{"formula": "AgZnAlSe3", "sg": "No. 8", "case": "Cm site ordering, fraction of unlike pairs = 71%", "xc": "r2SCAN", "calculated band gap [eV]": 1.1}
{"formula": "tellurium trioxide", "sg": "No. 167", "case": "-2.4% [0001] uniaxial strain", "xc": "revTPSS", "calculated band gap [eV]": 1.8, "expt.": "unstrained TeO3 (VF3-type rhombohedral (phase I, beta-TeO3), R-3c): band gap 3.25 eV (powder)"}
{"formula": "Ca3Se2S", "sg": "Pm", "xc": "HSE06", "calculated band gap [eV]": 3.4}
{"formula": "NaMnO2", "sg": "P2/c", "case": "+0.75% uniaxial strain along [001]", "xc": "HSE06", "calculated band gap [eV]": 3.5}
{"formula": "In2AsSb2P5", "sg": "No. 119", "xc": "HSE06", "calculated band gap [eV]": 0.0}
{"formula": "Zr2V2PtSe10", "sg": "No. 156", "case": "at the lattice parameters of Zr2Sn2PtSe10", "xc": "PBEsol+DMFT", "calculated band gap [eV]": 0.0}
{"formula": "TaCo2Al", "sg": "Fm-3m", "case": "+1% biaxial strain in the (001) plane", "xc": "PBEsol", "calculated band gap [eV]": 0.0}
{"formula": "CuBeSe2", "sg": "No. 122", "case": "+1% [110] uniaxial strain", "xc": "r2SCAN", "calculated band gap [eV]": 0.0}
{"formula": "Al3SbO7", "sg": "No. 160", "xc": "evGW@r²SCAN", "calculated band gap [eV]": 5.3}
{"formula": "Ag3AuHg2O8", "sg": "No. 2", "case": "+1% [100] uniaxial strain", "xc": "HSE06", "calculated band gap [eV]": 2.0}
{"formula": "Hg4SrAs2", "sg": "R-3m", "case": "-0.8% uniaxial strain along [11-20]", "xc": "PBEsol", "calculated band gap [eV]": 0.0}
{"formula": "CsRbIrCl4Br2", "sg": "I-4m2", "case": "+1.2% biaxial strain in the (001) plane", "xc": "PBEsol", "calculated band gap [eV]": 0.0}
{"formula": "ramsdellite-type titanium dioxide", "case": "(100) biaxial strain, ε = +2%", "xc": "HSE06", "calculated band gap [eV]": 4.1, "expt.": "unstrained TiO2 (anatase, I41/amd): band gap 3.2 eV (bulk)"}
{"formula": "Zn3S2Se", "sg": "No. 186", "case": "at 8 GPa", "xc": "evGW0@r²SCAN", "calculated band gap [eV]": 3.6}
{"formula": "Y7LuC3N", "sg": "No. 160", "case": "at 3 GPa", "xc": "HSE06", "calculated band gap [eV]": 0.0}
{"formula": "HfV2N3", "sg": "P21/m", "case": "on the lattice of HfTi2N3", "xc": "rev-vdW-DF2", "calculated band gap [eV]": 0.0}
{"formula": "MnCr6Al5", "sg": "No. 65", "xc": "PBEsol+DMFT", "calculated band gap [eV]": 0.0}
{"formula": "La3LuNi4Sn2", "sg": "No. 38", "xc": "PBEsol", "calculated band gap [eV]": 0.0}
{"formula": "Mg3Zn3Se5Te", "sg": "No. 156", "xc": "HSE06", "calculated band gap [eV]": 1.8}
{"formula": "ZrPtSi", "sg": "No. 186", "xc": "r2SCAN", "calculated band gap [eV]": 0.0}
{"formula": "V10CuAu", "sg": "No. 12", "xc": "HSE06", "calculated band gap [eV]": 0.0}
{"formula": "Cs2K3AuO2Te", "sg": "No. 115", "xc": "r²SCAN+D3(BJ)-ATM", "calculated band gap [eV]": 1.5}
{"formula": "CdZrN2", "sg": "No. 156", "xc": "HSE06", "calculated band gap [eV]": 2.4}
{"formula": "ZnHgSb", "sg": "No. 186", "case": "at the lattice parameters of ZnAuSb", "xc": "HSE06", "calculated band gap [eV]": 0.0}
{"formula": "carbon diselenide", "sg": "No. 136", "xc": "rVV10", "calculated band gap [eV]": 2.1}
{"formula": "SrCaCu4O6", "sg": "No. 11", "xc": "r²SCAN0", "remark": "doubtful", "calculated band gap [eV]": 1.0}
{"formula": "C34H44", "sg": "No. 2", "case": "at 4.5 GPa", "xc": "evGW0@r²SCAN", "calculated band gap [eV]": 2.9}
{"formula": "Co2Pd2Cu", "sg": "I4mm", "xc": "HISS", "calculated band gap [eV]": 0.0}
{"formula": "MgGaF5", "sg": "No. 15", "xc": "GLLB-SC", "calculated band gap [eV]": 9.7}
{"formula": "Pr2Zr2O5S2", "sg": "No. 139", "xc": "PBEsol", "calculated band gap [eV]": 0.0}
{"formula": "Mo3W3Si2", "sg": "No. 155", "case": "(0001) biaxial strain, ε = +1%", "xc": "HSEsol+SOC", "calculated band gap [eV]": 0.0}
{"formula": "Ca2TiGeO6", "sg": "No. 87", "xc": "MS2", "calculated band gap [eV]": 3.3}